HSE06 predicts that NbRuFeIn [F-43m] (-1.5% biaxial strain in the (001) plane) has a cell volume per atom of 14.8 Å3/atom.
HSE06+D3 gives Pt₄SnS₃Se₇ [No. 156] ((0001)-plane biaxial strain: -2.25%) a computed lowest direct bandgap of 1.430 eV, a ΔE vs. the undeformed cell of 12.76 meV per atom and an average of the two in-plane principal stresses (tension taken as positive) of -4.232 GPa.
r2SCAN+rVV10 predicts that AlInS₂ [No. 62] has a cell volume per atom of 23.7 Å3/atom.
LDA gives UNiGa5 [P4/mmm] (remark: not the ground state; doubtful) a cell volume per atom of 16.2 Å3/atom. Experiment gives UNiGa5 (P4/mmm) a volume of 17.32 Å³/atom (diffraction).
DD-RSH-CAM gives Zr₃SiO₈ [No. 121] a computed band gap E_g of 6.96 eV.
HSE06 gives Ti₄Zr₂NbScAs₄ [No. 38] a computed band gap E_g of 0.00 eV.
PBEsol gives Pd₅Co [No. 65] a cell volume per atom of 14.0 Å3/atom.
SOGGA gives NbTi₃C₃ [No. 63] a cell volume per atom of 11.3 Å3/atom.
PBEsol+DMFT gives AlTi₄ [No. 139] a largest long-lived d-shell local moment in the paramagnetic state of 0.212 μB, a max. instantaneous d moment of 1.681 μB and a m*/m_band of 1.221.
HSE06 predicts that CuLu₃SiSe₇ [No. 173] (constrained to the La₃CuSiSe₇ lattice) has a computed lowest direct bandgap of 2.775 eV.
HSE06 gives WMnSr₂O₆ [No. 14] (remark: not the ground state) a computed band gap E_g of 2.54 eV.
MACE-MPA-0 (machine-learned potential) predicts that Al₄Zn₃LiCa₂ [No. 115] has a G_H of 23.66 GPa, an E_VRH of 61.13 GPa, a second-order elastic constant C11 of 66.22 GPa, a second-order elastic constant C12 of 38.24 GPa, a second-order elastic constant C13 of 40.42 GPa and a second-order elastic constant C33 of 70.58 GPa.
SCAN predicts that MgPb₃S₄ [No. 123] ((001)-plane biaxial strain: +3%) has a cell volume per atom of 25.9 Å3/atom.
HSE06 gives Ba₄SbAsBr₂ [No. 119] a computed band gap E_g of 1.19 eV.
r2SCAN gives 211 MAX phase AlTi₂C (-1% [0001] uniaxial strain) a density of states within about 0.2 eV of the Fermi energy of 0.320 states/eV per atom, a ΔE vs. the undeformed cell of 1.197 meV per atom and a uniaxial tensile stress (negative in compression) of -2.795 GPa.
PET-OMat-S (machine-learned potential) gives Mn2VGa3 [P4/mmm] a formation energy of -0.16 eV per atom.
HSE06 predicts that rhombohedral KO3I [R3m] has a computed band gap E_g of 3.57 eV. Experiment gives KO3I (P1) an optical gap of 4.02 eV (single crystal, 298 K, optical absorption edge).
PBEsol predicts that LaSiNbO6 [P-31c] has a formation energy of -3.01 eV per atom.
LDA gives AlIn₃As₄ [No. 8] (ordered, space group P1, 46% unlike pairs) (remark: doubtful: the gap is so narrow that the bands may be crossed or inverted) a computed band gap E_g of 0.03 eV.
r2SCAN gives AgRaSH [No. 129] a second-order elastic constant C13 of 34.89 GPa, a second-order elastic constant C33 of 56.32 GPa, a second-order elastic constant C44 of 29.00 GPa, a polycrystalline Poisson's ratio ν (Hill average) of 0.289, a longitudinal wave velocity of the polycrystalline aggregate of 3.324 km/s and a polycrystalline transverse sound velocity of 1.811 km/s.
WC predicts that Pb2AsP [Amm2] has a density of states within about 0.4 eV of the Fermi energy of 0.396 states/eV per atom.
r2SCAN gives AlGaZn₂La [No. 44] (pressure: 2 GPa) a lattice constant a of 4.210 Å, a unit-cell edge length b of 4.224 Å, a c-axis length of 10.77 Å, a ρ_calc of 6.355 g/cm³, an average nearest-neighbour interatomic distance of 2.646 Å and a shortest Ga–neighbor distance in the first coordination shell of 2.472 Å.
r2SCAN-L gives InFe₂Se₂ [No. 139] (remark: doubtful: it includes the strain energy of another functional's geometry) a formation energy of -0.20 eV per atom.
MACE-MPA-0 (machine-learned potential) predicts that TiPd2Co [P4/mmm] has a cell volume per atom of 14.0 Å3/atom.
GW (G0W0@PBE) predicts that Pd₂BaS₄ [No. 11] has a computed lowest direct bandgap of 1.736 eV.
sX-LDA gives TiSSe₄O₁₂ [No. 2] a computed lowest direct bandgap of 2.674 eV.
r2SCAN+D3(BJ) gives PbS2 [P42/nmc] (remark: doubtful: it relaxed to a cell whose proportions differ from the given one's by over 8%) a second-order elastic constant C44 of 11.79 GPa and a polycrystalline Poisson's ratio ν (Hill average) of 0.336.
r2SCAN gives CoCr [No. 62] (pressure: 10 GPa) a cell volume per atom of 10.2 Å3/atom.
r2SCAN predicts that AgAlMo₈Nb₄Ti₂ [No. 12] (-0.8% [100] uniaxial strain) has a density of states within about 0.4 eV of the Fermi energy of 0.944 states/eV per atom, a ΔE vs. the undeformed cell of 0.792 meV per atom and a uniaxial tensile stress (negative in compression) of -1.796 GPa.
HSEsol gives Sn₆AuAg₂Ni₃Pd₃ [No. 146] ((101̄0)-plane biaxial strain: -1%) a density of states within about 0.4 eV of the Fermi energy of 0.263 states/eV per atom, a ΔE vs. the undeformed cell of 1.932 meV per atom and an average of the two in-plane principal stresses (tension taken as positive) of -2.068 GPa.
r2SCAN predicts that Si5Ge6C [P3m1] has a cell volume per atom of 19.9 Å3/atom.
r2SCAN gives Cu2Al2SSe3 [P1] a harmonic mean of the directional hole effective masses of 0.565 m0.